Task: estimate the HSE06 result for CuZn2GaTe4 (I-42m) (+1.6% biaxial strain in (100), no Poisson relaxation).
Answer: calculated E_gap 1.53 eV

Q: What does r2SCAN give for beta-Ga2O3?
A: The a is 12.26 Å, the unit-cell parameter b is 3.039 Å, the c-axis length is 5.808 Å, the D_calc is 5.926 g/cc, the mean nearest-neighbour distance is 1.862 Å and the cell angle beta (conventional cell) is 103.8 deg.
Measurements on it find a = 12.214, b = 3.037, c = 5.798 Å (beta (monoclinic), on the paper's own axes) and a density of 5.95 g/cm³ (β).

Q: What does PBEsol give for Sc2TiSiC (P4/mmm)?
A: The lowest optical phonon frequency at Γ (imaginary shown as negative) is 139.6 cm^-1.

Q: What does PBEsol give for HfZrCTe (P6_3mc) (remark: without LO-TO splitting)?
A: The ω_max(Γ) is 543 cm^-1.

Q: What does HSE03 give for TaCo2B2 (I4/mmm) (under biaxial strain of -2.25% in the (110) plane)?
A: The calculated E_gap is 0.00 eV.

Task: estimate the LDA result for Al4AsBi3 (Pmm2).
Answer: formation energy per atom -0.09 eV atom⁻¹

Task: estimate the r2SCAN+rVV10 result for SnSc4Te7 (P-3m1).
Answer: lowest optical phonon frequency at Γ (imaginary shown as negative) 15.60 cm^-1

Task: estimate the PBEsol result for RbAgTe (P63/mmc).
Answer: average volume per atom 33.3 Å³ per atom

Q: What does r2SCAN give for RbIrSe2 (P-3m1)?
A: The m_e* is 0.38 m₀.

Task: estimate the N12 result for Ba2PbV6O18 (C222) (remark: doubtful).
Answer: orientationally averaged effective hole mass (harmonic average) 3.988 m₀

Q: What does HSE06 give for YRh2NiB (P4/mmm)?
A: The incompressibility is 188 GPa.

Task: estimate the mBEEF result for NaAgS (P4/nmm) (remark: doubtful: the cell isn't fully relaxed).
Answer: formation energy per atom -0.69 eV atom⁻¹

Task: estimate the r2SCAN result for Pt2Ag3Au3 (Fmmm).
Answer: formation energy per atom -0.04 eV atom⁻¹

Task: estimate the PBEsol result for RuNiIr (I4mm) (on the lattice of RuNiCu).
Answer: phonon contribution to the basal-plane electrical resistivity at room temperature 7.367 μΩ cm, ρ_c (phonon-limited, 300 K) 10.20 μΩ cm, dimensionless electron–phonon coupling λ_el-ph 0.378 and electron mean free path (EMFP) at room temperature 6.022 nm

Task: estimate the LDA result for HfMn2Pt9 (P-3m1).
Answer: density of states within about 0.4 eV of the Fermi energy 0.722 states/eV per atom, spin polarization P close to the Fermi level 32.78 % and largest local spin magnetic moment μ_spin 3.609 μB

Q: What does r2SCAN+SOC give for Li2ZnGeSe4 (I-42m)?
A: The formation energy per atom is -0.89 eV atom⁻¹.

Task: estimate the AM05 result for LaHf2Hg3In6 (C2/m) (remark: doubtful: it includes the strain energy of another functional's geometry).
Answer: formation energy per atom -0.25 eV atom⁻¹

Task: estimate the N12 result for RaAl2H6 (R3m) (remark: doubtful).
Answer: orientationally averaged effective hole mass (harmonic average) 1.326 m₀

Task: estimate the HISS result for MoSnPt2Se8 (P2/m).
Answer: calculated E_gap 0.00 eV

Q: What does PBEsol give for AlBP2 (P-4m2)?
A: The orientationally averaged effective hole mass (harmonic average) is 0.312 m₀.

Q: What does r2SCAN give for SrAgSCl (P4/nmm) (uniaxial strain ε = -2.4% along [001])?
A: The static dielectric constant is 27.0.

Task: estimate the rVV10 result for Mn3Te4 (R-3m).
Answer: lowest optical phonon frequency at Γ (imaginary shown as negative) 35.29 cm^-1

Q: What does r2SCAN+D3(BJ) give for HfSe2 (R-3m) (at 1 GPa) (remark: without LO-TO splitting)?
A: The ω_max(Γ) is 224 cm^-1.

Q: What does PBEsol give for LaO (I-43m)?
A: The average volume per atom is 25.3 Å³ per atom.

Q: What does HSE03 give for LaCuGa2 (R-3m)?
A: The average volume per atom is 21.2 Å³ per atom.

Task: estimate the PBEsol result for Ni5Au (P4/mmm) (remark: without LO-TO splitting).
Answer: ω_max(Γ) 280 cm^-1

Q: What does PET-OMAD-S (machine-learned potential) give for MoAsP (C2/m)?
A: The incompressibility is 159 GPa.

Task: estimate the rVV10 result for InBi5S2Se2Te5 (Cm).
Answer: m_e* 0.16 m₀

Task: estimate the r2SCAN+rVV10 result for Sr2IrRuFe2Si4 (C222).
Answer: net spin moment 0.29 μB per atom

Task: estimate the PET-OMAD-S (machine-learned potential) result for Pt3Ru3GeSi2 (P-62m).
Answer: average volume per atom 14.1 Å³ per atom

Q: What does MVS give for Ca2SnSe3 (P-3m1) (remark: doubtful)?
A: The m_e* is 0.31 m₀.

Task: estimate the r2SCAN+rVV10 result for PbMg3TeSSe2 (Cm) (remark: doubtful: it includes the strain energy of another functional's geometry).
Answer: formation energy per atom -1.12 eV atom⁻¹